r2SCAN run on RaAl₂Ge₂ (No. 139) finished: formation energy = -0.44 eV per atom
HSE06+D3 run on HfCl₂ (No. 166) finished: formation energy = -1.79 eV per atom
r2SCAN+rVV10 run on Ba₃MgS₃Cl₂ (No. 193) finished: formation energy = -2.37 eV per atom
r2SCAN+D4 run on UWO₆ (No. 75) finished: formation energy = -2.76 eV per atom
r2SCAN run on RbMgCl₃ (No. 221) finished: formation energy = -2.23 eV per atom
r2SCAN run on NaHgF₃ (No. 161) finished: formation energy = -2.13 eV per atom
r2SCAN run on Ac₂BiTe (No. 141) finished: formation energy = -1.56 eV per atom
r2SCAN+rVV10 run on tetragonal TlInSe₂ finished: formation energy = -0.67 eV per atom
r2SCAN run on Gd2CI (R-3m) finished: formation energy = -0.89 eV per atom
HSE06+D3 run on PbGe₃O₆ (No. 147) finished: formation energy = -1.52 eV per atom
r2SCAN+rVV10 run on K₃Cu₃SeS₂ (No. 63) finished: formation energy = -0.83 eV per atom
r2SCAN run on K₂SiS₃ (No. 12) finished: formation energy = -1.30 eV per atom
r2SCAN run on La₂PO₂ (No. 64) finished: formation energy = -2.92 eV per atom
r2SCAN run on CsRbBa₂F₆ (No. 63) finished: formation energy = -3.57 eV per atom
r2SCAN+rVV10 run on HgSO₄ (No. 141) finished: formation energy = -1.12 eV per atom [observed: HgSO4 (Pmn21): formation enthalpy -704.3 kJ/mol (298 K)]
r2SCAN run on Ca₂HfTiSb₂ (No. 115) finished: formation energy = -0.80 eV per atom
r2SCAN+rVV10 run on orthorhombic LuAlO₃ finished: formation energy = -3.68 eV per atom
r2SCAN run on Na₂Al₂O(BO₃)₂ (No. 163) finished: formation energy = -2.77 eV per atom
r2SCAN+rVV10 run on Ca₃CdS₄ (No. 221) finished: formation energy = -2.03 eV per atom
optB86b-vdW run on K₂InO (No. 164) finished: formation energy = -0.91 eV per atom
r2SCAN run on Ca(N₃)₂ (No. 70) finished: formation energy = -0.20 eV per atom [observed: formation enthalpy 46.15 kJ/mol, or 0.06833 eV/atom (thermochemical measurement)]
PBEsol run on AuGa (No. 62) finished: formation energy = -0.25 eV per atom
r2SCAN+rVV10 run on LiYTe₂ (No. 156) finished: formation energy = -1.50 eV per atom
r2SCAN run on Pd₂CuAg₅ (No. 107) finished: formation energy = -0.04 eV per atom
r2SCAN run on ErLuCl6 (R-3) finished: formation energy = -2.57 eV per atom
HSE06+D3 run on PbSb₂O₆ (No. 162) finished: formation energy = -1.44 eV per atom
r2SCAN+D4 run on tetrarooseveltite (BiAsO₄) finished: formation energy = -1.49 eV per atom [observed: BiAsO4 (phase not stated): formation enthalpy -795.21 kJ/mol (298.15 K)]
r2SCAN run on CaCuOCl (Cmcm) finished: formation energy = -2.03 eV per atom
r2SCAN+rVV10 run on AlSbO₄ (No. 65) finished: formation energy = -2.38 eV per atom
r2SCAN+rVV10 run on LuTe₂ (No. 164) finished: formation energy = -1.09 eV per atom
r2SCAN run on LaNi₂ThN₄ (No. 121) finished: formation energy = -0.85 eV per atom
PBEsol run on PdPtSi (No. 12) finished: formation energy = -0.72 eV per atom